At the r²SCAN level, RuOsP [Pnma, #62] shows a shear modulus G of 63 GPa and an elastic modulus (E) of 174 GPa.

According to G0W0@r²SCAN (with r²SCAN's spin-orbit coupling added), PbO [Aem2, #39] has a theoretical G0W0+SOC direct band gap of 3.08 eV and a theoretical G0W0+SOC direct–fundamental gap difference of 0.29 eV.

According to r²SCAN, NiCu₂Ag₃Al₂(001) [P4/nmm, #129] (no spin) has an E_surf of 1.01 J/m2.

According to r²SCAN, a neutral N vacancy in Mn2MoN3 [P63/mmc] has a change in total cell magnetization due to one vacancy of 0.37 Bohr magnetons.

According to r²SCAN+rVV10, Mg3Nb6O11 [P-3m1] has an E_f of -2.73 eV atom⁻¹.

According to r²SCAN, Ti₃Ru₂Pd₂ [I4/mmm, #139] has a density ρ of 8.97 g/cm3, a signed distance to the hull of all other phases (positive above) of 26 meV per atom, a cohesive energy (E_coh) of 5.71 eV atom⁻¹ and a total DOS at the Fermi energy of 0.43 per eV per atom.

At the r²SCAN level, SrSn₃F₁₂ [C2, #5] shows an E_f of -2.95 eV atom⁻¹.

According to HSE06, as a correction to r²SCAN+rVV10, Ra₂CdO₃(100) [Cmc2₁, #36] has an IP (HSE06) of 3.26 eV and a HSE06 electron affinity of the most stable surface of 1.06 eV.

According to r²SCAN, the (11-23) surface of ScNi3 [R-3m] has an E_surf of 2.22 J/m2.

At the r²SCAN level, the (001) surface of BiAlTeO6 [Pna21] shows an E_surf of 1.01 J/m2.

According to r²SCAN, the (013) surface of LaY5W4Sb2O24 [P2] has an E_surf of 0.73 J/m2.

According to r²SCAN, a Hᵢ center in Ni₆IrCu [P6̄m2, #187] has a binding energy of an extra hydrogen atom to the host lattice of -0.11 eV, a relaxation volume of one H interstitial of 2.0 Å³, a change in total magnetization of the cell upon insertion of one H atom of -0.48 Bohr magnetons and a net magnetic moment reduction caused by one added H atom of 0.48 Bohr magnetons.

At the HSE06 level, MgAlF₅ [C2/c, #15] shows a theoretical lowest direct bandgap of 9.38 eV.

At the DD-RSH-CAM with spin-orbit coupling level, LiGaS₂ [P3m1, #156] shows a theoretical energy gap of 2.61 eV. When LiGaS2 (Pna21) is measured, the band gap is 4.15 eV.

At the r²SCAN+rVV10 level, NiZr₁₉Br₁₉(0001) [R3̄, #148] (no spin) shows an E_surf of 0.18 J/m2.

At the r²SCAN level, BeAl₂O₄ [Pmma, #51] shows a K0 of 226 GPa. As measured, BeAl2O4 (chrysoberyl, Pnma) has a bulk modulus of 242 GPa (single crystal, isothermal, pressure derivative assumed 4, static compression).

According to HSEsol, Hg3TeS2 [Cc] has a theoretical lowest direct bandgap of 0.06 eV, a density ρ of 7.92 g/cm3 and a signed distance to the hull of all other phases (positive above) of 20 meV per atom.

According to HSE06, NaSnI₃ [Pnma, #62] has an average volume per atom of 39.7 A^3/atom.

According to r²SCAN+rVV10, HgAu7TcSb7F48 [P1] has a shear modulus G of 7 GPa and an elastic modulus (E) of 20 GPa.

According to r²SCAN, La₂Pd₂Pb [P4/mbm, #127] has an average volume per atom of 25.3 A^3/atom. In experiments on it, the volume is 24.87 Å³/atom (diffraction).

At the r²SCAN level, Ac3BC2N [Cmcm] shows a density ρ of 7.96 g/cm3 and a cohesive energy (E_coh) of 5.77 eV atom⁻¹.

According to HSE06, chalcostibite-type CuSbSe₂ has a theoretical lowest direct bandgap of 1.07 eV.

According to r²SCAN, Sc₂CSe(100) [Fd3̄m, #227] (remark: on (100), with the saddle 0.31 eV below the gas) has a NH₃ dissociation barrier starting from the gas-phase molecule at the r2SCAN level of 0.00 eV.

According to r²SCAN, Sc₂Zr₂RhIn [P4/mmm, #123] has a net magnetization of 0.00 μB/atom.